Crystal; Symmetry; Functional; V/N [Å³/atom]; measured
Hf3Nb2Si3; P63/mcm; r2SCAN; 17; -
ScO(OH); R3m; r2SCAN; 11; -
MgRh₂Ge; Fm3̄m, No. 225; r2SCAN; 14; -
Nb₂Pd₅Te₅; C2, No. 5; r²SCAN+rVV10; 24; -
Cs₂LiPS₄; C2/c, No. 15; r2SCAN; 31; -
Li₂TlIn; Fm3̄m, No. 225; r2SCAN; 20; -
ZnS₂; Pa3̄, No. 205; r²SCAN+rVV10; 17; -
NbON; Pca2₁, No. 29; r2SCAN; 10; NbON (P21/c): volume 10.65 Å³/atom (diffraction)
Ti₂WS₈; P2₁/m, No. 11; r²SCAN+rVV10; 19; -
KNa(IO3)2; Pc; r2SCAN; 17; -
ZrPdAl; P-62m; r2SCAN; 18; -
Pt6HgIn5; P-6m2; r²SCAN+rVV10; 20; -
CaPdBr₆; R3̄, No. 148; r²SCAN+rVV10; 28; -
Li₂PdPt; P6̄m2, No. 187; r²SCAN+rVV10; 13; -
RbBi₂F₇; Cmcm, No. 63; r2SCAN; 18; -
PdH; F-43m; r2SCAN; 9; PdH (Fm-3m): volume 8.12 Å³/atom (diffraction)
HgMo₃Te₂Se₄; P6̄m2, No. 187; r²SCAN+rVV10; 23; -
211 MAX phase Ta₂AlC; -; r2SCAN; 14; -
SmTaO4; P2/c; r2SCAN; 13; -
Na2PbTeO6; R-3; HSE06; 12; -
LiZnN; P6₃mc, No. 186; rev-vdW-DF2; 11; LiZnN (F-43m): volume 9.67 Å³/atom (diffraction)
ScRh₂Sb; Fm3̄m, No. 225; r2SCAN; 17; -
CaNiZnGe₂; I4̄m2, No. 119; r2SCAN; 17; -
KSn₂I₅; I4/mcm, No. 140; r²SCAN+rVV10; 38; -